| Crystal | Symmetry | System | experiment | Method | Remark | Result |
|---|---|---|---|---|---|---|
| YLuAl2O6 | P-3m1, no. 164 | under uniaxial strain of -1% in the [1-100] direction | - | r2SCAN meta-GGA | - | volume 11.5 Å³/atom |
| MoPtPdCu | F-43m, no. 216 | - | - | r2SCAN meta-GGA | - | energy of formation 0.06 eV/atom |
| TiMoReTe6 | P3m1 | - | - | r²SCAN+rVV10 | doubtful | density of states within about 0.2 eV of the Fermi level 0.364 states/eV per atom |
| BaPt3Cu2 | P6/mmm, no. 191 | under uniaxial strain of +1.2% in the [0001] direction | - | r2SCAN meta-GGA | - | density of states within about 0.2 eV of the Fermi level 0.409 states/eV per atom; energy relative to the unstrained cell 1.149 meV/atom; uniaxial stress, positive in tension 2.103 GPa |
| C6H18B3Cl6N3Ge3 | R3c, no. 161 | - | - | r²SCAN+D3(BJ) | - | density 1.953 g/cm³; mean distance to the nearest neighbour 1.336 Å; lattice constant a 16.80 Å; lattice constant c 12.43 Å; mean distance from the Ge site to its 4 nearest neighbours 2.054 Å |
| Sr2UMgO6 | Fm-3m, no. 225 | - | - | GGA-PBEsol | - | static permittivity 83.5 |
| Cs2PbZn2S4 | C2/m, no. 12 | - | - | SevenNet-l3i5 (machine-learned potential) | - | volume 29.2 Å³/atom |
| Co7Au | Fm-3m, no. 225 | - | - | GGA-PBEsol | - | volume 11.3 Å³/atom |
| K2ScInO4 | P-6m2 | - | - | r2SCAN meta-GGA | - | volume 14.1 Å³/atom |
| Hf2V3Os | R-3m, no. 166 | - | - | GGA-PBEsol | doubtful: two programs disagree under PBEsol | refractive index at 589 nm 3.171; extinction coefficient at 589 nm 4.132; extinction coefficient at 193 nm 2.243 |
| Co3Au3In2 | Pm | - | - | BEEF-vdW | - | computed band gap 0.00 eV |
| Y2Co8SiGe | Immm, no. 71 | - | - | GGA-PBEsol | - | density of states within about 0.4 eV of the Fermi level 1.443 states/eV per atom; spin polarisation near the Fermi level -55.37 %; largest spin moment on one atom 0.892 μB |
| HfTiZr4Ga4 | P4/m | - | - | r²SCAN+SOC | - | computed band gap 0.00 eV |
| RuGa2 | Fddd, no. 70 | - | - | GGA-PBEsol | - | volume 14.0 Å³/atom |
| Ti4N5 | C2/m, no. 12 | - | - | GGA-PBEsol | - | volume 10.1 Å³/atom |
| Ni8Mg | I4/mmm | - | - | r2SCAN meta-GGA | - | density of states within about 0.2 eV of the Fermi level 1.066 states/eV per atom; spin polarisation near the Fermi level -69.76 %; shear modulus (Hill average) 90.55 GPa; Young's modulus (Hill average) 232.2 GPa; elastic constant C11 320.6 GPa; elastic constant C12 67.74 GPa |
| CdZrN2 | P3m1, no. 156 | at the lattice parameters of ZnZrN2 | - | GGA-PBEsol | - | computed smallest direct gap 2.031 eV |
| 2H-YCuO2 | P63/mmc | +2.4% biaxial strain in the (10-10) plane | - | DFT-LDA | - | mean electron mass 0.65 m_e |
| VMoNi8 | P4/m, no. 83 | - | - | SevenNet-0 (machine-learned potential) | - | elastic constant C44 91.02 GPa; Poisson's ratio (Hill average) 0.366; longitudinal speed of sound in a polycrystal 5.543 km/s; transverse speed of sound in a polycrystal 2.549 km/s; elastic Debye temperature 380.5 K |
| NbO2 | I41/amd | -1.5% biaxial strain in the (001) plane | - | MACE-MPA-0 (machine-learned potential) | - | energy relative to the unstrained cell 9.163 meV/atom; mean in-plane stress, positive in tension -7.903 GPa |
| Ta4Pt5Pd | P4/mmm, no. 123 | under uniaxial strain of +3% in the [100] direction | - | EAM (force field) | - | volume 16.3 Å³/atom |
| C6H12AgN2O8 | P-1 | - | - | r²SCAN+D3(BJ) | - | lattice constant a 4.654 Å; lattice constant b 6.438 Å; lattice constant c 9.103 Å; density 2.202 g/cm³; mean distance to the nearest neighbour 1.156 Å; shortest distance from N to its first shell of neighbours 1.287 Å |
| BaRh3Cd2 | P6/mmm, no. 191 | - | - | AM05 | - | energy of formation -0.03 eV/atom |
| Ti3TaAl2N2 | P-3m1, no. 164 | - | - | r2SCAN meta-GGA | - | density of states within about 0.4 eV of the Fermi level 0.369 states/eV per atom |
| TiNi2Ga | P4/mmm | -1.6% biaxial strain in the (001) plane | unstrained TiNi2Ga (Fm-3m): volume 12.71 Å³/atom (diffraction) | r2SCAN meta-GGA | - | volume 12.6 Å³/atom |
| PtHfMoS6 | P3m1, no. 156 | - | - | HSE06 hybrid DFT | - | computed band gap 0.00 eV |
| Co2Sn3Pb | Fmm2 | on the lattice of Rh2Sn3Pb | - | PET-OMat-S (machine-learned potential) | - | shear modulus (Hill average) 27.37 GPa; Young's modulus (Hill average) 70.05 GPa; Poisson's ratio (Hill average) 0.280; longitudinal speed of sound in a polycrystal 3.148 km/s; transverse speed of sound in a polycrystal 1.741 km/s; elastic Debye temperature 209.7 K |
| Ti3TaNb2GeSi2 | Imm2, no. 44 | - | - | r2SCAN meta-GGA | - | density 7.375 g/cm³; mean distance to the nearest neighbour 2.589 Å; lattice constant a 7.104 Å; lattice constant b 11.86 Å; lattice constant c 6.834 Å |
| Sb2TeO6 | Aea2 | - | - | TASK | - | onset of strong absorption (10 per μm) 3.691 eV; reflectance at 589 nm 15.21 %; refractive index at 589 nm 2.274; extinction coefficient at 589 nm 0.093; refractive index at 193 nm 2.283; extinction coefficient at 193 nm 0.909 |
| SrZn4Sn | F-43m | - | - | GGA-PBEsol | without LO-TO splitting | top optical phonon 172 cm-1 |
| MgSc2SnO6 | P-3m1, no. 164 | - | - | MACE-MPA-0+D3(BJ) (machine-learned potential) | - | shear modulus (Hill average) 37.07 GPa; Young's modulus (Hill average) 98.08 GPa; elastic constant C11 189.2 GPa; elastic constant C12 97.32 GPa; elastic constant C13 54.97 GPa; elastic constant C33 101.2 GPa |
| ZnSc4As4S | R3m, no. 160 | under uniaxial strain of -1% in the [11-20] direction | - | MACE-MPA-0+D3(BJ) (machine-learned potential) | - | energy relative to the unstrained cell -0.079 meV/atom; uniaxial stress, positive in tension -0.093 GPa |